Simulation summary

tetragonal Ti3MoRuCo (P4mm), (001) plane strained biaxially by +0.5% by RPBE → density of states within about 0.2 eV of the Fermi level 0.764 states/eV per atom, spin polarisation near the Fermi level -3.12 %, largest spin moment on one atom 0.645 μB
cubic Mn3ZnN (Pm-3m), (001) plane strained biaxially by -2% by PET-OMat-S (machine-learned potential) → volume 11 Å³/atom [observed: unstrained Mn3ZnN (Pm-3m): volume = 11.88 Å³/atom (diffraction)]
orthorhombic SiGe (Pmma), (010) plane strained biaxially by +3% by GFN1-xTB (tight binding) (remark: without LO-TO splitting) → highest zone-center phonon 376 cm-1 [observed: Si0.5Ge0.5 (diamond-type random alloy, Fd-3m): highest zone-centre phonon = 490 cm⁻¹ (film, 300 K, Raman scattering)]
tetragonal GaAlSb2 (P-4m2) by DFT-HSE06 → calculated smallest direct gap 1.286 eV